Crystal	Space group	Case	experiment	Method	Remark	Result
zinc-blende CdSe	F-43m	-	CdSe (P63mc): volume 28.05 Å³/atom (diffraction)	N12	-	average volume per atom 28 Å³/atom
Sc₂CrAuC	No. 123	at 4 GPa	-	PBEsol+SOC	-	magnetization M 0.4 Bohr magnetons per atom
TaPtRhZn	No. 119	-	-	GGA-PBEsol	-	average DOS within approximately ±0.2 eV of the Fermi level 0.340 states/eV per atom; Fermi velocity averaged over the Fermi surface 3.162 10⁵ m/s; G_VRH 84.83 GPa; Young's modulus E in the Hill approximation 228.2 GPa; elastic constant C11 293.2 GPa; elastic constant C12 229.7 GPa
W2Al	I4/mcm	-	-	GGA-PBEsol	without LO-TO splitting	highest phonon wavenumber at q = 0 (without LO–TO splitting) 545 cm-1
Zr₂CP	No. 166	-	-	GGA-PBEsol	-	average volume per atom 15 Å³/atom
MgAg₂GeSe₄	No. 82	-0.8% uniaxial strain along [100]	-	r2SCAN+D3(BJ)-ATM	-	average volume per atom 25 Å³/atom
Ta₄AuC₂P	No. 187	-	-	GGA-PBEsol	-	lowest optical-branch frequency at the BZ center (negative for an imaginary mode) 72.34 cm-1; phonon-limited basal-plane resistivity at 300 K 24.34 μΩ·cm; phonon contribution to the c-axis resistivity at 300 K 42.49 μΩ·cm; e-ph coupling constant 0.428; electron mean free path λ (300 K) 5.803 nm
Ca₃Sn₂PbSe₆	No. 12	-	-	HSE06	doubtful: it includes the strain energy of another functional's geometry	ΔE_mix vs. P4/mmm CaPbSe₂ and P4/mmm CaSnSe₂ 0.692 meV atom⁻¹
InGa7Se6S2	P3m1	+1% uniaxial strain along [11-20]	-	HSE06+D3(BJ)	-	computed band gap Eg 1.7 eV
VO	No. 129	+1.5% shear strain between [100] and [001]	-	HSEsol	-	computed band gap Eg 0.0 eV
CsGaS2	R-3m	on the lattice of CsScS2	-	TASK	-	computed smallest valence-to-conduction band gap at the same k-point 2.727 eV
CaIr2As2	I4/mmm	-	-	MS2	-	average DOS within approximately ±0.2 eV of the Fermi level 0.385 states/eV per atom
K3NbS4	I-43m	-	-	MGGAC	-	hole effective mass mh* harmonically averaged over directions 1.404 m_e
HfAgNiCu	Pmmm	-	-	HSE06	doubtful: it includes the strain energy of another functional's geometry	formation energy from the elements 0.0 eV atom⁻¹
C54 TiGe2	Fddd	-	band gap 0 eV (metallic, no gap)	HSE06	-	computed band gap Eg 0.0 eV
Cd₄S₂SeTe	No. 160	-	-	r²SCAN	-	formation energy from the elements -0.7 eV atom⁻¹